Crystal, Space group, System, experiment, Theory, Atomic volume [Å^3/atom]
Ba2Cu2HfS5, C2/m, -, -, GGA-PBEsol, 21
V2Ga, I4/mmm, -, -, HSEsol, 13
rhombohedral AgInSe2, R-3m, -1.5% biaxial strain parallel to (11-20), unstrained AgInSe2 (I-42d): volume = 27.27 Å³/atom (diffraction), GGA-PBEsol, 21
monoclinic ClI2Y, C2/m, -, -, rVV10, 40
Sc2PdAg, Immm, -, -, SevenNet-0 (machine-learned potential), 19
tetragonal Co2Ge2Zr, I4/mmm, -0.8% biaxial strain parallel to (110), -, LDA, 14
orthorhombic perovskite KNbO3, -, -, volume = 12.94 Å³/atom (diffraction), MS-B86bl, 14
trigonal Ge2S2Se4Sn, P3m1, -, -, HSE06+D3(BJ), 22
Rb2ZnO2, I4/mmm, -, Rb2ZnO2 (P21/c): volume = 21.15 Å³/atom (diffraction), PET-OMat-S (machine-learned potential), 24
trigonal AlBP2, P3m1, -, -, optB88-vdW, 16
tetragonal CdGa2Zr, P4/mmm, -, -, SevenNet-l3i5 (machine-learned potential), 19
trigonal PtS3Se3Sn2, P3m1, +1.2% [0001] uniaxial strain, -, rVV10, 24
rock-salt PbSe, -, -, volume = 28.71 Å³/atom (diffraction), PET-OMAD-S (machine-learned potential), 28
orthorhombic BrF3Na2Pd, Amm2, -, -, SevenNet-0 (machine-learned potential), 17
monoclinic Ge3S4Sn, Pm, -, -, rVV10, 23
α-AgGaO2, R-3m, -1% [0001] uniaxial strain, "unstrained AgGaO2 (Pna21): volume = 13.59 Å³/atom (293 K, diffraction)", r²SCAN, 12
orthorhombic AgAl3Sc4, Pmmm, -, -, PET-OMAD-S (machine-learned potential), 19
hexagonal CuLa, P63/mmc, -, -, MACE-MPA-0 (machine-learned potential), 26
4H-ZnS, P63mc, +2.4% uniaxial strain along [11-20], "unstrained ZnS (4-layer polytype, P63mc): volume = 19.81 Å³/atom (diffraction)", r²SCAN, 20
orthorhombic Al2PtRu2Ti, Cmmm, -, -, r2SCAN+rVV10, 14
orthorhombic AlBNP, Pmc21, +2% biaxial strain parallel to (001), -, r²SCAN, 12
orthorhombic Al4As3N, Amm2, -, -, HSE03, 19
tetragonal Cd2Hg2Se3Te, P-4m2, -, -, Stillinger-Weber (force field), 29
monoclinic LiPt5, C2/m, -, -, r²SCAN, 15